Computed values

Q: What does HSE06+D3(BJ) give for zirconium(IV) telluride (R-3m, No. 166) (under uniaxial strain of +1.2% in the [11-20] direction)?
A: The calculated E_gap is 0.00 eV.

Q: What does BEEF-vdW give for Ta6O (C2/m, No. 12) (under 10 GPa)?
A: The near-Fermi-level density of states (DOS, window half-width ≈ 0.2 eV) is 0.516 states/eV per atom.

Task: estimate the PBE0 result for AlIn3NP3 (Cm, No. 8) ([100]–[010] shear strain: +2.4%).
Answer: calculated min. direct gap 1.101 eV, E_strained − E_unstrained 1.281 meV atom⁻¹ and τ 0.808 GPa

Task: estimate the PBEsol+D3(BJ) result for rock-salt CaTe (Fm-3m) (-1.2% biaxial strain in the (001) plane).
Answer: calculated E_gap 1.14 eV
When unstrained CaTe (Fm-3m) is measured, the optical gap is 4.1 eV.

Task: estimate the PBEsol result for GeSi7 (R3, No. 146).
Answer: near-Fermi-level density of states (DOS, window half-width ≈ 0.2 eV) 0.145 states/eV per atom

Q: What does PBEsol give for Ir5Ni (P4/mmm, No. 123) (-1% equibiaxial strain in (110))?
A: The near-Fermi-level density of states (DOS, window half-width ≈ 0.2 eV) is 1.024 states/eV per atom, the E_strained − E_unstrained is 5.176 meV atom⁻¹ and the avg. in-plane stress (+ = tension) is -6.351 GPa.

Task: estimate the SevenNet-l3i5 (machine-learned potential) result for Nb10CoRh (C2/m, No. 12) (remark: doubtful: the cell and its end members may not have kept one structure).
Answer: formation energy referenced to the Cmmm phases of Nb5Rh and Nb5Co 6.480 meV atom⁻¹

Q: What does PET-OMat-S (machine-learned potential) give for Au2ZnGeTe4 (I-4, No. 82)?
A: The C44 is 24.10 GPa, the Hill-averaged Poisson ratio is 0.325, the speed of sound (longitudinal, polycrystalline) is 3.118 km s⁻¹, the transverse wave speed cT in a polycrystalline solid is 1.587 km s⁻¹ and the θD from the mean sound velocity is 168.6 K.

Q: What does r2SCAN+rVV10 give for beta-beryllia (-2% equibiaxial strain in (110))?
A: The atomic volume is 6.9 A^3/atom.
As measured, unstrained BeO (P42/mnm) has a volume of 6.97 Å³/atom (diffraction).

Task: estimate the PBEsol result for Al2CoRh3Ni2 (Fmmm, No. 69).
Answer: bulk modulus B 217 GPa

Task: estimate the TASK result for MgHgZn2Se4 (P-4m2, No. 115).
Answer: calculated E_gap 1.99 eV

Task: estimate the r2SCAN result for L10 VRh.
Answer: atomic volume 13.4 A^3/atom
As measured, it has a volume of 13.58 Å³/atom (diffraction).